| Crystal | Symmetry | Case | Functional | Result | experiment |
|---|---|---|---|---|---|
| V3WMn4 | Pmmm, #47 | - | r²SCAN | cell parameter a 2.895 Å; b lattice parameter 4.096 Å; cell parameter along the c axis 8.165 Å; density 9.544 g/cm^3; mean nearest-neighbour distance 2.476 Å; average bond length from W to its 8 closest atoms 2.522 Å | - |
| Cd4Zn4Se7Te | Pm, #6 | - | HSE06 | cell parameter a 7.309 Å; b lattice parameter 4.225 Å; cell parameter along the c axis 14.07 Å | - |
| MgZn2Se2Te | P3m1 | - | HSE06 | cell parameter a 4.194 Å; cell parameter along the c axis 20.66 Å | - |
| Nb2WMo | F-43m, #216 | - | r²SCAN | cell parameter a 6.441 Å | - |
| Ti5Ta2Nb | Fmm2, #42 | - | r²SCAN | cell parameter a 6.730 Å; b lattice parameter 8.783 Å; cell parameter along the c axis 9.473 Å | - |
| PbSnSSe | Cm, #8 | - | r2SCAN+rVV10 | cell parameter a 14.51 Å; b lattice parameter 4.150 Å; cell parameter along the c axis 8.775 Å | - |
| rhombohedral BaTiO3 | - | - | r²SCAN | cell parameter a 5.680 Å; cell parameter along the c axis 6.993 Å | a = 5.656, c = 6.951 Å (rhombohedral, hexagonal axes) |
| PuZn2 | Fd-3m | Hf substituting for Pu, 1 in 8 | PBEsol | cell parameter a 7.493 Å; doped-site bond distance d_avg, averaged over the 16 nearest neighbours 3.115 Å; atomic volume change ΔΩ/Ω0 -1.680 % | - |
| CoFePdNi | P2/m | - | PBEsol | cell parameter a 4.449 Å; b lattice parameter 2.558 Å; cell parameter along the c axis 4.464 Å; density 9.792 g/cm^3; mean nearest-neighbour distance 2.527 Å; average bond length from Pd to its 12 closest atoms 2.560 Å | - |
| Pt2SnSb3 | Pm, #6 | Pb atom occupying a Sb lattice site (site 3 of 3), x_Pb = 8.33% | r²SCAN | cell parameter a 5.416 Å; b lattice parameter 3.966 Å; cell parameter along the c axis 6.650 Å; doped-site bond distance d_avg, averaged over the 4 nearest neighbours 2.813 Å; atomic volume change ΔΩ/Ω0 0.593 % | - |
| Ga2AlNAs2 | P3m1 | - | r²SCAN | cell parameter a 3.757 Å; cell parameter along the c axis 18.44 Å | - |
| K2H2AlOF5 | Cmcm, #63 | - | HSE06 | cell parameter a 9.664 Å; b lattice parameter 8.030 Å; cell parameter along the c axis 7.503 Å | a = 9.2, b = 8.119, c = 7.486 Å (diffraction, on the paper's own axes) |
| CaTi2O4 | Cmcm, #63 | Na atom occupying a Ti lattice site, substitution level 1/12 | r²SCAN | cell parameter a 3.056 Å; b lattice parameter 9.759 Å; cell parameter along the c axis 10.08 Å; doped-site bond distance d_avg, averaged over the 6 nearest neighbours 2.200 Å; atomic volume change ΔΩ/Ω0 0.506 % | - |
| AgTlGeF6 | P312, #149 | O atom occupying a F lattice site, x_O = 16.7% | HSE06 | cell parameter a 5.703 Å; cell parameter along the c axis 5.828 Å; avg. dopant–NN distance 1.806 Å; atomic volume change ΔΩ/Ω0 -4.979 % | - |
| Ni2Si3 | P6_3/mmc, #194 | - | r²SCAN | cell parameter a 3.655 Å; cell parameter along the c axis 11.08 Å | - |
| 3R-CuInO2 | - | Be atom occupying an In lattice site, substitution level 1/7 | PBEsol | cell parameter a 3.234 Å; cell parameter along the c axis 17.41 Å; doped-site bond distance d_avg, averaged over the 6 nearest neighbours 2.174 Å; atomic volume change ΔΩ/Ω0 -3.588 % | - |